First-principles data

EuB6 [Pm-3m] by r2SCAN+D3 => cell length a 4.137 Å [experimental value: a = 4.178 Å (cubic, CsCl type)]
zircon-type LuO4P by HSE06+D3 => cell length a 6.768 Å, c-axis lattice parameter 5.931 Å [experimental value: a = 6.792, c = 5.955 Å (zircon)]
α-B4CaO7 by optB88-vdW => heat of formation -2.82 eV/atom [experimental value: formation enthalpy = -798.8 kcal/mol (single crystal, 298 K)]
magnetite (Fe3O4) [Fd-3m] by DFT-PBEsol => mean atomic volume 10.1 Å3/atom [experimental value: volume = 10.57 Å³/atom (diffraction)]